Simulation summary

[PBE] monoclinic Al3PAs2 (space group Cm, #8) (remark: doubtful: it includes the strain energy of another functional's geometry): energy relative to the Imm2 ordering = 1.926 meV atom⁻¹
[optB86b-vdW] cubic TiGe2TaO6 (space group Fm-3m, #225), at 8 GPa: D(E) averaged from about 0.2 eV below to about 0.2 eV above E_F = 0.423 states/eV per atom
[MACE-MPA-0 (machine-learned potential)] Y3GeN3O2 (space group Fmm2) (remark: without LO-TO splitting): highest Γ-point phonon frequency = 807 cm⁻¹
[r2SCAN] tetragonal Li6BiAs (lithium bismuth arsenide) (space group P4/mmm, #123): single-crystal elastic constant C13 = 26.07 GPa, single-crystal elastic constant C33 = 51.59 GPa, single-crystal elastic constant C44 = 49.16 GPa, Poisson's ratio from the Hill-averaged bulk and shear moduli = 0.176, aggregate compressional wave velocity V_P = 4.229 km s⁻¹, transverse acoustic velocity v_T in polycrystalline form = 2.652 km s⁻¹
[PBE] B2 TiRu, ε_biax = -2.4% in the (001) plane: ρ = 8.762 g cm⁻³, mean nearest-neighbour distance = 2.638 Å, minimum distance from Ti to its nearest neighbors = 2.638 Å, longest Ti–neighbour distance in the first coordination sphere = 2.638 Å, strain along the (001) plane normal = 1.450 %
[SevenNet-0 (machine-learned potential)] monoclinic MoReC2Se2 (space group P2/m, #10) (remark: doubtful: it relaxed to a cell whose proportions differ from the given one's by over 8%): bulk modulus = 153 GPa
[PBEsol] hexagonal MnTe (manganese(II) telluride) (space group P6_3/mmc, #194), at 3 GPa: net spin moment = 0.00 μB/atom
[PBE] hexagonal HfB2 (hafnium diboride) (space group P6/mmm, #191), in the TiB2 lattice: bulk modulus = 439 GPa [expt.: HfB2 (P6/mmm): bulk modulus = 282 GPa (powder, radial X-ray diffraction under pressure)]
[PBEsol] tetragonal intermetallic Fe4Ni (space group I4/mmm, #139): ρ = 8.420 g cm⁻³, mean nearest-neighbour distance = 2.434 Å, a-axis length = 2.825 Å, unit-cell edge length c = 13.94 Å, mean Ni-site bond distance (CN = 8) = 2.438 Å
[PW91] orthorhombic Mn2Ni2N (manganese nickel nitride) (space group Cmmm, #65): net spin moment = 1.24 μB/atom
[PBEsol] YC6 (space group Pm-3m): atomic volume = 8.9 Å³ per atom
[PBE] orthorhombic InNbO4 (indium niobate) (space group Cmmm, #65): directional harmonic mean hole mass ⟨1/m_h*⟩⁻¹ = 1.878 m0